First-principles data

compound  space group  case  experimental value  theory  remark  result
CuWO4 (copper tungsten oxide)  P2_1/c  (001) surface plane, film 10.5 angstroms in thickness  -  GGA-PBEsol  not the ground state  E_vac − E_CBM 6.32 eV
La2NiTiO6  R-3  (11-20) surface, 11.1 Å film  -  HSE  not the ground state  ionisation energy 6.41 eV
LiCrGe2O6  C2/c  -  LiCrGe2O6 (P21/c): volume = 10.79 Å³/atom (295 K, diffraction)  HSE  -  average volume per atom 11.2 Å³ per atom
Ti-Ta-Al compound TiTaAl4  I-4m2  neutral vacant tantalum site, relative to the pure elements, supercell of 24 atoms  -  TM  doubtful: it includes the strain energy of another functional's geometry  formation enthalpy 1.29 eV
GaAl3P2As2  P3m1  (11-20) surface, 3.9 Å film  -  LDA  -  calculated smallest valence-to-conduction band gap at the same k-point 2.133 eV
Fe2Co3Ga  P-3m1  -  -  HSE  -  calculated bandgap 0.00 eV
Mg-La-Y compound MgLa2Y  C2/m  -  -  r²SCAN  -  lattice constant a 7.627 Å; cell length b 7.626 Å; lattice parameter c 9.838 Å
Hg8SeS3Te4  C2  -  -  r²SCAN  -  energy of mixing ΔE_mix (reference states: Hg2SeTe and Hg2STe, both in space group I-42d) 0.972 meV atom⁻¹
Al4ZrTiO10 (aluminum zirconium titanium oxide)  Amm2  -  -  HSE  -  calculated largest energy gap near the Fermi level 5.003 eV; calculated highest occupied to lowest unoccupied eigenvalue gap 5.003 eV
Rh5Zn4Si (rhodium zinc silicide)  P4/mmm  -  -  GGA-PBEsol  -  min. optical phonon freq. at Γ (imag. as negative) 60.79 1/cm
RuIr2NiAl4  P4mm  -  -  r²SCAN  -  formation energy from the elements -0.90 eV atom⁻¹
H2MnOCl2  Pnma  (100) surface plane, film 4.4 angstroms in thickness  -  HSE12  -  ionisation energy 7.14 eV